DFT results

When Cl2 La2 O1 Pb2 S3 (Pm) is calculated with HSE06 hybrid DFT, the computed E_gap is 2.29 eV.
When Cu2InGaTe4 (I-4) (+2.25% biaxial strain in the (110) plane) is calculated with HSE06 hybrid DFT, the computed E_gap is 0.95 eV. In experiments on Cu2InGaTe4 (alloy, I-42d), the band gap is 1.27 eV (film, optical absorption).
We ran HSE06 hybrid DFT on O8 Si2 Ti1 W1 (Imm2) and found that its computed E_gap is 1.57 eV.
When Fe3Se4 (Fd-3m) is calculated with DFT-LDA (remark: not the ground state), the computed E_gap is 0.00 eV. In experiments on Fe3Se4 (C2/m), the band gap is 0 eV (metallic, no gap).
We ran HSEsol+SOC on Hf1 N1 Sc1 Zr2 (P4/mmm) and found that its computed E_gap is 0.00 eV.
We ran HSEsol+SOC on Cd4 P2 Rb1 Sb1 (R-3m) (lattice fixed to that of RbCd4P2As) and found that its computed E_gap is 0.17 eV.
We ran HSE06 hybrid DFT on Hf2 Mn1 Ti3 (R-3m) and found that its computed E_gap is 0.00 eV.
When CsSr2O6I (R-3) is calculated with MN15, the computed E_gap is 6.16 eV.
When SrGe2 (I41/amd) is calculated with vdW-DF2, the computed E_gap is 0.00 eV.
We ran HSE06 hybrid DFT on MgAl2S4 (P-42m) and found that its computed E_gap is 4.06 eV. In experiments on MgAl2S4 (Pnma), the band gap is 4.14 eV (single crystal, 300 K, optical energy gap).
When Nb5 Ta2 (R-3m) is calculated with HISS, the computed E_gap is 0.00 eV.
We ran r²SCAN+SOC on Al1 C1 V2 (R-3m) and found that its computed E_gap is 0.00 eV. Experiment gives Al1 C1 V2 (MAX phase) a band gap of 0 eV (metallic, no gap).
We ran HSE12s on Mg4Co (I4/m) and found that its computed E_gap is 0.00 eV.
We ran DFT-LDA on RbAgTe (P-6m2) and found that its computed E_gap is 0.30 eV.
When Ge1 Sc1 (P2_1/m) is calculated with LDA (VWN), the computed E_gap is 0.00 eV.
We ran DFT (PBEsol) on La2AuCu (P4/mmm) and found that its computed E_gap is 0.00 eV.
We ran HSE06 hybrid DFT on Be1 Cu1 Ga1 Se3 (Cm) and found that its computed E_gap is 1.78 eV.
We ran r²SCAN+D4 on Ba1 Cd3 Te4 (P4/mmm) and found that its computed E_gap is 0.00 eV.
When As2 In3 (R-3m) (lattice fixed to that of Sc3As2) is calculated with HSE12s, the computed E_gap is 0.00 eV.
We ran M06-SX on Mg2 Se4 Te1 Zn3 (R3m) and found that its computed E_gap is 1.66 eV.
When O2 Rb1 Sc1 (P4/nmm) (at 3 GPa) is calculated with DFT-LDA, the computed E_gap is 3.53 eV.
When ordered Zr0.5Ti0.5O2 (C2) is calculated with HSE06 hybrid DFT, the computed E_gap is 4.14 eV. As measured, Zr0.5Ti0.5O2 (alloy, Pbcn) has a band gap of 3.65 eV (diffuse reflectance at room temperature).
We ran HSE06 hybrid DFT on Zr3Nb3Ir2 (Pmm2) (on the lattice of Ti3Nb3Ir2) and found that its computed E_gap is 0.00 eV.
When Al5 Si1 (Cmmm) is calculated with HSE06 hybrid DFT, the computed E_gap is 0.00 eV.